At the LAK level, In$_3$AlP$_2$As$_2$ (P3m1) shows a V/N of 26.7 Å^3/atom.
According to GFN1-xTB (tight binding), CaMgTi$_4$O$_8$ (Amm2) has a V/N of 8.2 Å^3/atom.
At the SevenNet-l3i5 (machine-learned potential) level, rutile RuO$_2$ shows a V/N of 10.8 Å^3/atom. Measurements on it find a volume of 10.46 Å³/atom (diffraction).
At the PBEsol level, Ba$_4$Ga$_6$O$_{12}$S (I$\bar{4}$3m) shows a V/N of 19.8 Å^3/atom.
According to r2SCAN+rVV10, Zn$_2$CrSe$_4$ (P$\bar{4}$2m) has a V/N of 25.9 Å^3/atom.
According to MACE-MPA-0 (machine-learned potential), Sn$_2$Si$_5$C (I$\bar{4}$) (ε$_{biax}$ = +2.4% in the (001) plane) has a V/N of 20.8 Å^3/atom.
At the MACE-MPA-0 (machine-learned potential) level, BaPbTa$_2$O$_6$ (P4/mmm) (ε$_{biax}$ = -2% in the (001) plane) shows a V/N of 13.6 Å^3/atom.
According to SOGGA, spinel MgTi$_2$O$_4$ has a V/N of 10.6 Å^3/atom.
At the MS-B86bl level, TiCoNi$_2$Al$_4$ (P4/mmm) shows a V/N of 12.9 Å^3/atom.
At the PET-OMat-S (machine-learned potential) level, Ag5Al2 (I4/mmm) (at 7.5 GPa) shows a V/N of 15.9 Å^3/atom.
According to r²SCAN, NaLi3O4 (P1) (P1 order) (remark: doubtful: the cells may differ in a second way, such as a distortion that only some of them made, so their differences needn't come from the stated change) has a V/N of 9.9 Å^3/atom.
At the r²SCAN level, La2Pt8NiPd (P63/mmc) shows a V/N of 18.2 Å^3/atom.
At the PET-OMat-S (machine-learned potential) level, Ag$_2$CdSiS$_2$Se$_2$ (C2) (+0.8% uniaxial deformation along [010]) shows a V/N of 24.6 Å^3/atom.
At the PET-MAD-S 1.6+D3(BJ) (machine-learned potential) level, ZrMo2O8 (C2/m) (+0.8% uniaxial strain along [001]) shows a V/N of 14.7 Å^3/atom. Measurements on unstrained ZrMo2O8 (C2/c) find a volume of 13.00 Å³/atom (diffraction).
At the EAM (force field) level, B19 TiAu (at a pressure of 5 GPa) shows a V/N of 17.3 Å^3/atom. In experiments on TiAu (Pm-3m) at ambient pressure, the volume is 17.23 Å³/atom (diffraction).
At the PBEsol+D3 level, CsGeBr3 (P4/mmm) shows a V/N of 32.9 Å^3/atom.
At the PBEsol level, TlNO$_2$ (P3$_1$21) (ε$_{biax}$ = +1.2% in the (0001) plane) shows a V/N of 16.1 Å^3/atom.
At the r²SCAN level, SiCP2 (P2/m) shows a V/N of 13.8 Å^3/atom.
According to PBEsol, PbHgZnTe$_3$ (I4mm) (at a pressure of 3 GPa) has a V/N of 26.5 Å^3/atom.
At the PBEsol level, Sr$_3$Au$_2$Sn$_3$Pb (P$\bar{1}$) (P1 chemical order, 0% hetero-pairs) shows a V/N of 28.3 Å^3/atom.
According to PBEsol, FeNiCu$_2$ (I$\bar{4}$m2) has a V/N of 11.1 Å^3/atom.
According to r²SCAN, La$_3$NbO$_7$ (Cmcm) has a V/N of 15.0 Å^3/atom. Experimentally, La3NbO7 (Cmcm) has a volume of 15.01 Å³/atom (diffraction).
According to PBEsol, TiNb$_2$Si$_2$C$_5$ (P3m1) has a V/N of 12.2 Å^3/atom.
According to PBEsol, Sn$_4$HfZr$_3$S$_{12}$ (Pm) has a V/N of 23.0 Å^3/atom.
According to PBEsol, Ca2SrCuO4 (Cmmm) has a V/N of 14.2 Å^3/atom.
According to SevenNet-l3i5 (machine-learned potential), ScMn$_2$P$_2$ (I4/mmm) (remark: doubtful: it relaxed to a cell whose proportions differ from the given one's by over 8%) has a V/N of 13.7 Å^3/atom.
According to r2SCAN+D4, In$_4$SiS$_3$ (Cmmm) has a V/N of 21.7 Å^3/atom.
According to r²SCAN, HfSiO$_4$ (Cmmm) (ε$_{biax}$ = -1.2% in the (010) plane) has a V/N of 9.9 Å^3/atom. Experimentally, unstrained HfSiO4 (I41/amd) has a volume of 10.73 Å³/atom (diffraction).
At the r²SCAN level, Ga$_3$BP$_4$ (Amm2) shows a V/N of 18.0 Å^3/atom.
At the SevenNet-l3i5 (machine-learned potential) level, BaCu$_2$Ge (P6$_3$/mmc) shows a V/N of 22.4 Å^3/atom.
According to LDA, SrAu2Ga2 (P4/nmm) (at 2 GPa) has a V/N of 20.0 Å^3/atom.
At the PBEsol level, La$_2$NiGa$_{10}$ (I4/mmm) (ε$_{biax}$ = +3% in the (100) plane) shows a V/N of 19.1 Å^3/atom.